First-principles data

* InGa2Al3As6 (space group Pmm2), Cd substituting for In, 1 in 4: HSE theoretical largest energy gap near the Fermi level 1.224 eV, theoretical HOMO-LUMO gap 0.000 eV
* (100)-oriented Rb2CdF2Cl2 surface (space group I4/mmm, No. 139), d_slab = 6.9 Å: r²SCAN specific surface energy 0.32 J/m2
* (11-20)-oriented CaZnSbH surface (space group R3m, No. 160), d_slab = 4.3 Å: HSE specific surface energy 0.45 J/m2
* Mo3Se3I (space group R-3, No. 148), neutral Se-on-I antisite defect, 28 atoms per supercell: HISS DOS near E_F (about ±0.4 eV) 0.383 states/eV per atom
* Pt2In3 (space group P-3m1), Pd substituting for Pt, 1 in 18: GGA-PBEsol DOS near E_F (about ±0.4 eV) 0.238 states/eV per atom
* RaCd2P2 (space group P-3m1, No. 164), S substitutional on P, on 1 of 12 sublattice sites: DFT-LDA theoretical largest energy gap near the Fermi level 0.270 eV, theoretical HOMO-LUMO gap 0.000 eV
* TiSi2C3 (space group P3m1, No. 156): sX-LDA theoretical minimum vertical band gap 1.821 eV, direction-averaged hole mass m_h (harmonic mean) 0.634 m_e
* dizirconium silicide (space group I4/mcm, No. 140), In substitutional on Si, on 1 of 8 sublattice sites: r²SCAN DOS near E_F (about ±0.4 eV) 0.605 states/eV per atom
* Co2FeSi (space group Fm-3m), Li substituting for Si, 1 in 8: GGA-PBEsol substitutional energy 1.13 eV
* MoWS2Te2 (space group P-6m2), Bi substituting for Mo, 1 in 4: DFT-LDA theoretical HOMO-LUMO gap 0.000 eV
* Sr3LaPd4 (space group P4/mmm), neutral La vacancy, 32-atom cell: r²SCAN average displacement of first-nearest-neighbor atoms away from the defect site 0.338 Å, largest displacement magnitude among host-lattice atoms 0.892 Å
* CuAsF5 (space group C2/c), sheet, 2 layers: rVV10 (remark: not the ground state) direction-averaged hole mass m_h (harmonic mean) 1.578 m_e, largest single-site spin moment (m_max) 0.726 μ_B
* CaPdCuGa2 (space group I-4m2, No. 119): GGA-PBEsol frequency of the lowest Γ-point optical mode (negative values denote imaginary frequencies) 48.23 cm⁻¹
* MgPt2Si2 (space group C2/m), neutral Pt vacancy, 30-atom cell: HSE03 DOS near E_F (about ±0.4 eV) 0.251 states/eV per atom
* RhCo3 (space group P6_3/mmc, No. 194): r²SCAN DOS near E_F (about ±0.4 eV) 0.818 states/eV per atom, spin polarization near the Fermi level -63.43 %, largest single-site spin moment (m_max) 1.999 μ_B
* Zn3Ta2O8 (space group C2/c, No. 15), Zr substitutional on Ta, on 1 of 4 sublattice sites: GGA-PBEsol (remark: doubtful: the moment doesn't fit the electron count, so bands are partly filled on this k-mesh) theoretical largest energy gap near the Fermi level 3.577 eV, theoretical HOMO-LUMO gap 0.000 eV; vs expt.: undoped Zn3Ta2O8 (C2/c): band gap = 4.5 eV (powder, UV-Vis diffuse reflectance)
* Cd3Zn3Se5Te (space group Cm, No. 8), In substitutional on Cd (site 2 of 3), on 1 of 9 sublattice sites: HSE theoretical largest energy gap near the Fermi level 1.433 eV, theoretical HOMO-LUMO gap 0.000 eV
* (001)-oriented Zr4N5 surface (space group C2/m, No. 12), d_slab = 20.4 Å: rMS-RPBEl theoretical energy gap 0.00 eV
* CaSn2Bi2 (space group Cmcm), neutral Bi vacancy (next to 4 Bi, 4 Ca and 4 Sn), 30-atom cell, from the pure elements: MS-B86bl (remark: doubtful: it includes the strain energy of another functional's geometry) defect formation enthalpy ΔH_f 0.86 eV
* (001)-oriented Na5InS4 surface (space group P2_1/m, No. 11), d_slab = 15.6 Å: r²SCAN+D3(BJ) specific surface energy 0.49 J/m2
* (110)-oriented MgSc4Al5 surface (space group P4/mmm, No. 123), d_slab = 8.9 Å: GGA-PBEsol DOS near E_F (about ±0.2 eV) 0.726 states/eV per atom
* (001)-oriented KGaH2 surface (space group Cmcm, No. 63), d_slab = 4.5 Å: r²SCAN specific surface energy 0.43 J/m2
* BaSrPdAg (space group F-43m, No. 216), Ni substitutional on Ag, on 1 of 8 sublattice sites: PET-OMat-S (machine-learned potential) substitutional energy 1.02 eV
* Hf2Zr3N5 (space group I4/mmm, No. 139): PET-MAD-S 1.6 (machine-learned potential) heat of formation -1.95 eV per atom
* MgV2Cl6 (space group C2/m, No. 12): rVV10 (remark: not the ground state) largest single-site spin moment (m_max) 2.581 μ_B
* Mo2ReS5Te (space group Cm, No. 8), atomically thin sheet, number of layers: 1: MS-PBEl theoretical energy gap 0.00 eV
* Ag16SiGe (space group C2/m): GGA-PBEsol heat of formation 0.04 eV per atom
* PrRh2Si2 (space group I4/mmm, No. 139): PBEsol+U+SOC magnetic moment per atom 0.41 μB per atom
* Ga6AlAsSb6 (space group Imm2, No. 44), neutral Al interstitial, 28-atom cell, μ_i = μ_i(pure element): rev-vdW-DF2 (remark: doubtful: it includes the strain energy of another functional's geometry) defect formation enthalpy ΔH_f 2.14 eV
* (10-10)-oriented IrPt2 surface (space group P-3m1, No. 164), d_slab = 7.2 Å: HSE (remark: doubtful: it includes the strain energy of another functional's geometry) specific surface energy 2.05 J/m2
* MgCo5Ga4 (space group P4/mmm), (101) surface, 11.2 Å film: r²SCAN+rVV10 (remark: doubtful) magnetic moment per atom 0.36 μB per atom
* ScMnRh6 (space group Pmmm), neutral Sc vacancy, 32-atom cell, from the pure elements: r²SCAN defect formation enthalpy ΔH_f 4.65 eV